Simulation summary

Calculations on alpha-CO (space group P2₁3, no. 198) (-1.2% [001] uniaxial strain) with HSE06+D3 (remark: doubtful: the cells may differ in a second way, such as a distortion that only some of them made, so their differences needn't come from the stated change) yield a calculated smallest direct gap of 7.910 eV.
With PBEsol, we obtain for half-Heusler GeNiTi (space group F4̄3m, no. 216) a calculated smallest direct gap of 1.355 eV.
Calculations on Ge₄STe₃ (space group R3m, no. 160) with r²SCAN50 (remark: doubtful) yield a calculated smallest direct gap of 1.942 eV.
Calculations on Cd₂Pb₃S₆Sn (space group P3m1, no. 156) with r2SCAN yield a calculated smallest direct gap of 0.647 eV.
With TASK, we obtain for Ga₃N₂P (space group R32, no. 155) (in the unit cell of Ga₃N₂As) a calculated smallest direct gap of 3.230 eV.
With TASK, we obtain for BaSb₃ (space group P2₁/c, no. 14) (ε_biax = -3.6% in the (001) plane) a calculated smallest direct gap of 1.216 eV.
Experiment gives MgSiN2 (Pna21) a smallest direct gap of 6.35 eV (film, optical transmittance). Calculations on orthorhombic MgSiN2 (space group Pna21) (+0.8% uniaxial strain along [001]) with HSE06 yield a calculated smallest direct gap of 5.977 eV, a hole mass (harmonic mean over directions) of 1.343 m_e, an energy relative to the unstrained cell of 0.602 meV/atom and a uniaxial stress, positive in tension of 2.416 GPa.
With LC-ωPBE, we obtain for Bi₂NiRuZr₂ (space group I4̄2d, no. 122) a calculated smallest direct gap of 4.747 eV, a shear modulus (Hill average) of 82.36 GPa, a Young's modulus (Hill average) of 210.5 GPa, an elastic constant C11 of 279.9 GPa, an elastic constant C12 of 96.16 GPa and an elastic constant C13 of 97.54 GPa.
With HSE06+D3(BJ), we obtain for Cl₂HY (space group P6₃/mmc, no. 194) (-0.5% [11̄00] uniaxial strain) a calculated smallest direct gap of 5.348 eV, a hole mass (harmonic mean over directions) of 1.437 m_e, an energy relative to the unstrained cell of 0.169 meV/atom and a uniaxial stress, positive in tension of -0.579 GPa.
With WC, we obtain for In4B3P7 (space group Imm2) a calculated smallest direct gap of 0.375 eV.
Calculations on FIN₂Sr₄ (space group R3̄m, no. 166) with r2SCAN yield a calculated smallest direct gap of 2.119 eV.
Calculations on Cs₂HI (space group P4/mbm, no. 127) (ε_biax = +1% in the (001) plane) with HSE06@PBE yield a calculated smallest direct gap of 3.929 eV.
With PBEsol, we obtain for C₃H₁₂InN (space group R3m, no. 160) a calculated smallest direct gap of 4.591 eV.
Calculations on CdPb₂S₄Sn (space group C2/m, no. 12) with LC-ωPBE (remark: doubtful: the step to a band edge, which was taken from another method's bands, may not hold here) yield a calculated smallest direct gap of 4.619 eV.
With EV93, we obtain for C₄Cl₄S₃ (space group P1̄, no. 2) a calculated smallest direct gap of 2.226 eV.
Experimentally, MgSiO3 (enstatite, Pbca) has a band gap of 8.8 eV (300 K, normal-incidence specular reflectance). Calculations on MgSiO3 post-perovskite (space group Cmcm) with HSE06 yield a calculated smallest direct gap of 7.097 eV.